First-principles data

InAl2As3 in Cc, no. 9 / r2SCAN+rVV10 / magnetic moment per atom 0.00 Bohr magnetons per atom
NaPO3 in P-1, no. 2 / r²SCAN / formation energy per atom -2.41 eV per atom [measured: NaPO3 (phase not stated): formation enthalpy -1207 kJ/mol (298.15 K)]
CeRuGe5 in I4/mcm, no. 140 / r²SCAN / volume per atom 18.6 Å3/atom
SrAl2As2O7(01-12) surface in R32, no. 155 / r²SCAN / surface energy σ 0.96 J m-2
A-type Sc2O3 / HSE / theoretical minimum vertical gap between the valence and conduction bands 5.64 eV [measured: Sc2O3 (Ia-3): band gap 6.3 eV]
Ti2Re(001) surface in I4/mmm, no. 139 / GGA-PBEsol / work function φ 3.56 eV
Mn5As4 in Cmc2_1, no. 36 / r²SCAN / maximum on-site magnetic moment 4.00 μ_B / saturation magnetization 0.28 T / magnitude of the spin polarization at the Fermi level 6 % / energy change from FM to the most stable non-FM ordering -107 meV per magnetic atom
K2In7(21-30) surface in P-3m1, no. 164 / r²SCAN / surface energy σ 0.38 J m-2
AlNb3O9 in P-6c2, no. 188 / HSE / theoretical minimum vertical gap between the valence and conduction bands 5.53 eV / theoretical SOC-corrected band gap 5.35 eV
Heusler Co2FeGe in Fm-3m, no. 225 / r²SCAN / strain at ultimate tensile strength (UTS) 16 % / ideal tensile strength along ⟨100⟩ 17.84 GPa
FeUO4 in Pca2_1, no. 29 / r2SCAN+U / formation energy per atom -2.76 eV per atom [measured: FeUO4 (Pbcn): formation enthalpy -1600 kJ/mol (powder, oxide melt solution calorimetry)]
K2PbF4 in Pbam, no. 55 / G0W0 for the filled bands (from r2SCAN, with r2SCAN's spin-orbit coupling) / theoretical fundamental band gap from G₀W₀ 6.60 eV / theoretical G₀W₀ quasiparticle gap less the width of the topmost group of valence bands 5.49 eV / upper valence bandwidth (G₀W₀) 1.11 eV / theoretical G0W0 band gap minus the depth of the outermost core band below the VBM -6.26 eV / G₀W₀ quasiparticle binding energy of the uppermost core band referenced to the top of the valence band 12.86 eV / separation between the top of the outermost core band and the bottom of the band just above it 6.12 eV
Cd3SiO5 in P4/nmm / r²SCAN / r2SCAN high-frequency relative permittivity 4.03
C15 LaRu2 / GGA-PBEsol / magnetic moment per atom 0.00 Bohr magnetons per atom
MgNi3Si2 in P63/mmc / r2SCAN, quasi-harmonic to first order / r2SCAN-calculated average linear thermal expansivity at T = 300 K 13.3 ppm/K / thermodynamic Gruneisen parameter γ_th at T = 300 K from the r2SCAN meta-GGA 1.55 / constant-volume thermal pressure coefficient at 300 K from the r2SCAN functional 4.69 MPa/K / r2SCAN lattice thermal expansion coefficient (1/a)(da/dT) at 300 K 9.2 ppm/K / linear thermal expansion coefficient along the b axis at 300 K (r2SCAN) 9.2 ppm/K / α_c (300 K, r²SCAN) 21.7 ppm/K
Y3NiAlSe7 in P6_3, no. 173 / r²SCAN / volumetric mass density 5.36 g/cc / energy relative to the most stable decomposition products 18 meV atom⁻¹ / cohesion energy 4.81 eV per atom